With PET-OMat-S (machine-learned potential), we obtain for Co5Pt2Cu in P3m1 a bulk modulus of 188 GPa.
Calculations on B2 RuTi in Pm-3m with DFT (PBEsol) yield a bulk modulus of 234 GPa.
With SevenNet-0 (machine-learned potential), we obtain for tetragonal SnMg2SiAs4 in I-4 a bulk modulus of 46 GPa.
With Stillinger-Weber (force field), we obtain for orthorhombic Zn4S2SeTe in Pmm2 a bulk modulus of 87 GPa.
With SevenNet-0 (machine-learned potential), we obtain for rhombohedral Ta8C5 in R-3m a bulk modulus of 277 GPa.
Calculations on cubic PbBiCa6N2 in Fm-3m with DFT (PBEsol) yield a bulk modulus of 57 GPa.
Calculations on Ge2Si3C3Sn2 in R3m with MACE-MPA-0 (machine-learned potential) yield a bulk modulus of 75 GPa.
With DFT (PBEsol), we obtain for monoclinic GaCuMg4O6 in P2/m a bulk modulus of 146 GPa.
With r2SCAN+rVV10, we obtain for B2 CoFe in Pm-3m a bulk modulus of 203 GPa. Measurements on CoFe (Pm-3m) find a bulk modulus of 188 GPa (300 K).
With MACE-MPA-0 (machine-learned potential), we obtain for monoclinic ordered Ga0.75In0.25Bi in Cm a bulk modulus of 38 GPa.
With PET-OMat-S (machine-learned potential), we obtain for hexagonal SnMgN2 in P-6m2 a bulk modulus of 131 GPa.
Calculations on hexagonal SnNaN in P6_3mc with DFT (PBEsol) yield a bulk modulus of 58 GPa.
With DFT (PBE), we obtain for GaB3P4 in P-43m a bulk modulus of 131 GPa.
Calculations on monoclinic Ge7C in Cm with PET-OMat-S (machine-learned potential) yield a bulk modulus of 68 GPa.
Calculations on rhombohedral C4Si in R-3m with GFN1-xTB (tight binding) yield a bulk modulus of 335 GPa.
Calculations on C15 ScAl2 in Fd-3m with PET-OMAD-S (machine-learned potential) yield a bulk modulus of 80 GPa.
Calculations on tetragonal NbP in I4_1md with PET-OMAD-S (machine-learned potential) yield a bulk modulus of 177 GPa. As measured, it has a bulk modulus of 207 GPa (synchrotron XRD in a diamond anvil cell).
With MACE-MPA-0 (machine-learned potential), we obtain for hexagonal Be2HgS3 in P6_3mc a bulk modulus of 68 GPa.
With PET-OMAD-S (machine-learned potential), we obtain for trigonal SiC in P3m1 a bulk modulus of 213 GPa. When SiC (phase not stated) is measured, the bulk modulus is 220 GPa (approximate).
With DFT (r2SCAN), we obtain for zinc-blende CdSe in F-43m a bulk modulus of 52 GPa. Experiment gives CdSe (P63mc) a bulk modulus of 54 GPa (polycrystal, 298 K).
Calculations on rhombohedral MgAs2TiS6 in R3 with PET-OMat-S (machine-learned potential) yield a bulk modulus of 26 GPa.
With SevenNet-l3i5 (machine-learned potential), we obtain for monoclinic NiCu2Co in Cm a bulk modulus of 199 GPa.
With SevenNet-l3i5 (machine-learned potential), we obtain for tetragonal Mg4BaSi3 in P4/mmm a bulk modulus of 51 GPa.
With rev-vdW-DF2, we obtain for B2 ScCu in Pm-3m a bulk modulus of 94 GPa.